Simulation summary

Al2AsSb in Pmm2 / PBEsol (remark: without LO-TO splitting) / highest zone-center phonon: 357 cm-1
4H-silicon carbide, (0001) biaxial strain, ε = +2.4% / non-SCC DFTB (tight binding) (remark: without LO-TO splitting) / highest zone-center phonon: 768 cm-1 [expt.: unstrained SiC (3C (zinc blende), F-43m): highest zone-centre phonon 797.5 cm⁻¹ (292 K, FTIR reflectance)]
AsGa2N3 in Imm2, keeping the InGa2N3 lattice / MACE-MPA-0+D3(BJ) (machine-learned potential) (remark: without LO-TO splitting) / highest zone-center phonon: 598 cm-1
ordered Sn0.5Ge0.25Si0.25 in P-4m2, (001) biaxial strain, ε = -1% / PBE+D3(BJ) (remark: without LO-TO splitting) / highest zone-center phonon: 329 cm-1
PtCoNiSi6 in P3m1 / SevenNet-0 (machine-learned potential) (remark: without LO-TO splitting) / highest zone-center phonon: 388 cm-1
magnesium metasilicate in R32 / rigid-ion Morse (force field) (remark: without LO-TO splitting) / highest zone-center phonon: 914 cm-1 [expt.: MgSiO3 (R-3): highest zone-centre phonon 802 cm⁻¹ (powder, 293 K, Raman spectroscopy)]
GaAlPSb in P3m1 / PBEsol (remark: without LO-TO splitting) / highest zone-center phonon: 416 cm-1
marcasite iron disulfide, under uniaxial strain of +1.6% in the [001] direction, other dimensions fixed / PET-MAD-S 1.6+D3(BJ) (machine-learned potential) (remark: without LO-TO splitting) / highest zone-center phonon: 453 cm-1 [expt.: unstrained FeS2 (Pnnm): highest zone-centre phonon 455 cm⁻¹ (Raman scattering)]